formula, symmetry, observed, functional, remark, volume [Å³ per atom]
NaAgTeI6, R3, -, PET-OMat-S+D3(BJ) (machine-learned potential), -, 35.8
In2GaAlN2P2, Pm, -, GGA-PBEsol, -, 17.7
GaAl4N5, I-4, -, GGA-PBEsol, -, 10.7
AgSbS2, P4mm, AgSbS2 (C2/c): volume = 23.17 Å³/atom (diffraction), rMS-RPBEl, -, 22.6
Hf2ZrSe4Te2, Cm, -, HSE06+D3, -, 27.6
antifluorite Mg2Ge, Fm-3m, -, GGA-PBEsol, -, 21.5
CaAu4Ag2, I4/mmm, -, GGA-PBEsol, -, 19.0
Zr4N5, I4/m, -, r²SCAN, -, 13.1
Sr2Ba3CdPb2Te8, C2/m, -, GGA-PBEsol, -, 36.7
TiRhCu, I4mm, -, PET-OMat-S (machine-learned potential), -, 14.1
Sc5Ag4Zn, P4/mmm, -, r²SCAN, -, 19.6
Ca3MgB16, Pm, -, GGA-PBEsol, -, 9.5
RhPtGe, F-43m, -, GGA-PBEsol, -, 15.7
RbLi2BiCl6, R-3, -, SevenNet-l3i5 (machine-learned potential), -, 31.1
MnNi2Zn, Fm-3m, -, CHGNet 0.3.0 (machine-learned potential), -, 12.0
Co4Pd3Pt, Cm, -, GGA-PBEsol, -, 12.8
HfTi2Bi, P21/m, -, GGA-PBEsol, -, 20.0
TiV3, Cmcm, -, MEAM (force field), doubtful: it relaxed to a cell whose proportions differ from the given one's by over 8%, 14.9
InRhF6, C2/m, -, rVV10, -, 13.5
Pb3ZnSSe3, Amm2, -, HSE12, -, 27.9
Rh5Sn, Cmmm, -, GGA-PBEsol, -, 14.4
NbAu4, I4/mmm, -, PET-OMAD-S (machine-learned potential), -, 17.0
Al4SiN2S, Fmm2, -, PET-OMat-S (machine-learned potential), -, 15.4
Ce2Pd2Pb, P4/mbm, volume = 24.20 Å³/atom (diffraction), PET-OMat-S (machine-learned potential), -, 23.9